tetragonal BiOI (P4/nmm): theory against experiment

Debye temperature: expt.: 146 K (single crystal, calorimetric, relaxation calorimetry) | calculated: r2SCAN+rVV10 191 K
Band gap: expt.: 1.74 eV (matlockite, indirect); 1.89 eV (298 K, indirect, optical absorption); 1.78 eV (p-type) | calculated: r2SCAN0 3.23 eV; DFT (PBEsol) 1.53 eV; r2SCAN meta-GGA 1.88 eV; vdW-DF3-opt2 1.48 eV; PBE0, on the r2SCAN+rVV10 structure 2.98 eV; HSE06+D3 2.43 eV; vdW-DF-cx 1.54 eV; revPBE+D3 1.69 eV; r2SCANh 2.42 eV; LDA (VWN) 1.43 eV; r2SCAN+rVV10, corrected for spin-orbit coupling 1.48 eV; GW (G0W0@PBE) 2.46 eV; DFT-LDA 1.45 eV; an optimally tuned hybrid with spin-orbit coupling, on the r2SCAN+rVV10 structure 2.32 eV
Density: expt.: 7.92 g/cm³; 7.922 g/cm³ | calculated: optB86b-vdW 7.89 g/cm³; vdW-DF-cx 8.04 g/cm³; HSE06+D3 8.39 g/cm³; r2SCAN+D3(BJ) 7.917 g/cm³; vdW-DF3-opt2 7.93 g/cm³; r2SCAN+D4 7.83 g/cm³; r2SCAN meta-GGA 7.58 g/cm³; rev-vdW-DF2 7.85 g/cm³; r2SCAN+D3 7.91 g/cm³; rVV10 7.662 g/cm³; r2SCAN+rVV10 7.94 g/cm³; PBE+D3(BJ) 8.005 g/cm³; r2SCANh 7.63 g/cm³
Lattice constant a: expt.: 3.985 Å (PbFCl type); 4.018 Å (tetragonal) | calculated: r2SCAN meta-GGA 4.005 Å; HSE06 hybrid DFT 3.985 Å; DFT (PBE) 4.031 Å; LAK 4.067 Å; MS2 3.989 Å; r2SCAN+rVV10 3.991 Å; SCAN 4.003 Å; PBE0 3.985 Å; revPBE+D3 3.999 Å; r2SCAN+D3 3.99 Å; DFT (PBEsol) 3.976 Å; r2SCAN+D3(BJ) 3.994 Å; DFT-LDA 3.945 Å; HSEsol 3.951 Å
Direct gap: expt.: 1.94 eV (smallest direct gap, 298 K, optical absorption) | calculated: HSE06, on the r2SCAN+rVV10 structure 2.63 eV; GW (G0W0@PBEsol) 2.70 eV; PBE0 3.39 eV; r2SCAN meta-GGA 2.20 eV; PBE+D3(BJ) 1.86 eV; DFT-LDA 1.71 eV; r2SCAN+rVV10, corrected for spin-orbit coupling 1.55 eV; DFT (PBEsol) 1.83 eV; GW (G0W0@PBE) 2.70 eV; DFT (PBE) 1.86 eV; SCAN 2.07 eV; HSE06 hybrid DFT 2.63 eV; GW (G0W0@LDA) 2.85 eV; vdW-DF2 1.44 eV
Volume: expt.: 24.16 Å³/atom (diffraction) | calculated: MACE-MPA-0+D3(BJ) (machine-learned potential) 23.99 Å³/atom; PET-MAD-S 1.6+D3(BJ) (machine-learned potential) 24.07 Å³/atom; DFT-LDA 23.34 Å³/atom; r2SCANh 25.52 Å³/atom; DFT (PBEsol) 24.54 Å³/atom; PBE0 26.66 Å³/atom; DFT (PBE) 28.15 Å³/atom; SCAN 25.46 Å³/atom; CHGNet 0.3.0+D3(BJ) (machine-learned potential) 24.57 Å³/atom; r2SCAN meta-GGA 25.71 Å³/atom; r2SCAN+D3(BJ) 24.59 Å³/atom; PBE+D3 24.38 Å³/atom; r2SCAN+rVV10 24.53 Å³/atom; HSEsol 24.4 Å³/atom